Calculated properties

[optB88-vdW] BaIn2O4 (space group P21/c): cell volume per atom = 15.1 Å³ per atom; vs experimental value: volume 14.68 Å³/atom (diffraction)